Simulation summary

We ran r2SCAN+rVV10 on EuLuAuTe3 (europium lutetium gold telluride) in P21/m and found that its net moment is 1.16 μB/atom. When C6H5BrN2O in P21/c is calculated with r2SCAN+rVV10, the electron density of states mass is 5.7 m_e, the effective density of conduction states at 300 K is 3.4e+20 per cm³, the distance to the next conduction band is 0.00 eV, the hole mass is 4.3 m_e, the hole density of states mass is 4.3 m_e and the effective density of valence states at 300 K is 2.3e+20 per cm³. We ran r2SCAN shifted to the HSE06 gap on In2O3 (indium(III) oxide) in R3m and found that its refractive index at long wavelengths is 2.04, its electronic permittivity is 4.15, its refractive index at 589 nm is 2.14, its birefringence at long wavelengths is 0.042, its birefringence at 589 nm is 0.002 and its onset of direct absorption at 1 per μm is 2.53 eV. In the lab, In2O3 (Ia-3) shows a refractive index of 2.093 (at 589.3 nm, minimum-deviation prism). In the lab, In2O3 (bixbyite, Ia-3) shows an electronic permittivity of 4.6. We ran r2SCAN on CaMgTi2O6 (calcium magnesium titanium oxide) in C2/c and found that its bulk modulus is 80 GPa. We ran r2SCAN on SrIn2S4 (strontium indium sulfide) in Cmcm and found that its volume is 22.8 Å³/atom. In experiments on SrIn2S4 (Fddd), the volume is 25.66 Å³/atom (diffraction). When La2YPt9 in R-3m is calculated with r2SCAN, the electrons per atom (filled shells, La 5d) is 2.2, the band centre from the Fermi level (filled shells, La 5d) is -3.44 eV, the electrons per atom (filled shells, La 4f) is 0.2, the band centre from the Fermi level (filled shells, La 4f) is -2.54 eV, the electrons per atom (filled shells, Y 4d) is 1.8 and the band centre from the Fermi level (filled shells, Y 4d) is -3.10 eV. We ran r2SCAN on the 57Fe Mössbauer spectrum of Ti4FeN2 in Cmcm and found that its isomer shift against α-iron (Fe) is -0.52 mm/s, its quadrupole splitting (Fe) is 0.98 mm/s, its field gradient Vzz (Fe) is 5.15 ×10²¹ V/m² and its field gradient's asymmetry (Fe) is 0.95. When LiBi intermetallic in P4/mmm is calculated with r2SCAN, the states at the Fermi level is 0.31 per eV per atom. We ran r2SCAN on anti-Th3P4-type Yb4As3 and found that its mean Bader basin volume (Yb) is 17.0 Å³ and its mean Bader basin volume (As) is 33.3 Å³. When K2BrClF8 in Immm is calculated with r2SCAN + SOC, the valence spin splitting is 0.00 meV, the valence spin splitting coefficient α is 0.00 eV Å, the conduction spin splitting is 0.00 meV and the conduction spin splitting coefficient α is 0.00 eV Å. We ran r2SCAN on Ni6GeB2 in Immm and found that its nearest neighbours (B–B) is 1.82 Å, its nearest neighbours (Ni–B) is 2.01 Å and its nearest neighbours (Ni–Ge) is 2.30 Å. We ran r2SCAN on Ti3Nb3Sn2 in R32 and found that its energy of formation is -0.28 eV/atom.